Compound; Symmetry; System; Method; Remark; Result; expt.
YbIn2O4; C2/m; -; r2SCAN; -; average volume per atom 14 Å³ per atom; -
Pd7AuIn4; P-6m2; -; PBEsol; -; near-Fermi-level density of states (DOS, window half-width ≈ 0.4 eV) 0.358 states/eV per atom; -
C2H6Zn; P21/c; 6 GPa; PET-OMat-S+D3(BJ) (machine-learned potential); -; lowest q = 0 optical phonon frequency ν_opt (minus sign if imaginary) 77.20 1/cm; -
silver thioaluminate; P3m1; uniaxial [11-20] strain of +0.5%; AM05; -; average volume per atom 18 Å³ per atom; unstrained AgAlS2 (P3m1): volume 18.14 Å³/atom (diffraction)
Al3Cu4Ti; P4/mmm; -; PBEsol; -; near-Fermi-level density of states (DOS, window half-width ≈ 0.2 eV) 0.514 states/eV per atom; -
Li7Co; Fm-3m; -; r2SCAN; "not the ground state; doubtful"; ΔE_f 0.2 eV atom⁻¹; -
PdCoFe2; P-6m2; -; MACE-MPA-0 (machine-learned potential); without LO-TO splitting; ω_max(Γ) 215 1/cm; -
Ag3TeSe4; Cmmm; uniaxial [001] strain of -1%; r2SCAN; -; computed band gap 0.0 eV; -
Li2CdSi; F-43m; on the lattice of Li2ZnSi; WC; doubtful: the gap is so narrow that the bands may be crossed or inverted; computed smallest valence-to-conduction band gap at the same k-point 1.070 eV; -
AgKCl3; R-3c; (0001) in-plane biaxial strain of -0.8%; PET-OMat-S (machine-learned potential); -; "elastic strain energy 0.478 meV per atom; average in-plane stress (tensile positive) -0.363 GPa"; -
Nb2CuSb3; P-4m2; -; PBEsol; -; ΔE_f -0.2 eV atom⁻¹; -
Ni3Ir2CoGeSi5; Pmm2; -; PBEsol; -; "near-Fermi-level density of states (DOS, window half-width ≈ 0.4 eV) 0.344 states/eV per atom; spin polarisation in the vicinity of the Fermi level -8.91 %; maximum site-projected spin moment 0.464 Bohr magnetons"; -